DFT results

compound	space group	system	functional	cell volume per atom [Å3/atom]	lab value
Pd2HgAg	C2/m	-	DFT-PBE	17.3	-
CaBe2As2	P-3m1	+1% [0001] uniaxial strain	DFT-PBEsol	17.5	-
CoNi2Ge6	I4/mmm	-	PW91	15.7	-
Na2Mg2CS	P4mm	-1.5% (001) biaxial strain	DFT-PBEsol	17.6	-
Sc7AlN8	C2/m	-2.4% uniaxial strain along [100]	SevenNet-0 (machine-learned potential)	11.0	-
high cristobalite (SiO2)	-	-2% (110) biaxial strain	BKS (force field)	16.6	unstrained SiO2 (Fd-3m): volume 15.04 Å³/atom (diffraction)
Al4PAs3	Pmm2	-0.8% biaxial strain in the (001) plane	PBEsol+D3(BJ)	21.5	-
PbSi2C3	P3m1	-	PET-OMat-S (machine-learned potential)	13.0	-
Ti2MoRu	P4/mmm	-	DFT-PBEsol	14.7	-
WMo3S3Te5	Cm	-	r2SCAN+rVV10	22.9	-
RuNi	P4/mmm	+3% [100] uniaxial strain	DFT-r2SCAN	12.2	-
Sn3CdO4	P4mm	-	rVV10	18.6	-
NbMo2CrN4	P-3m1	-	MACE-MPA-0 (machine-learned potential)	9.9	-
Mn2ZrTiO6	R3	-	DFT-PBE	11.7	-
TaWCN	P3m1	-	DFT-PBEsol	10.5	-
wurtzite ZnO	P63mc	at 20 GPa	DFT-PBEsol	10.6	ZnO (P63mc) at ambient pressure: volume 11.80 Å³/atom (diffraction)
half-Heusler TiPdSn	-	-	DFT-PBEsol	19.2	-
TaNb4N5	Amm2	+1.6% (010) biaxial strain	DFT-PBEsol	10.9	-
Hf2ZrSe4Te2	P3m1	+2% (0001) biaxial strain	r2SCAN+D3(BJ)	27.7	-
cubic Ag2O	Pn-3m	-	DFT-r2SCAN	17.9	volume 17.50 Å³/atom (diffraction)
PbSi7C4Ge4	P3m1	-	DFT-PBEsol	15.5	-
TaNbC2	C2/c	-	PET-OMAD-S (machine-learned potential)	11.0	-
ZrSSe	C2	-	PET-OMAD-S (machine-learned potential)	23.7	-
LaTiPb	P63/mmc	-	MACE-MPA-0 (machine-learned potential)	25.8	-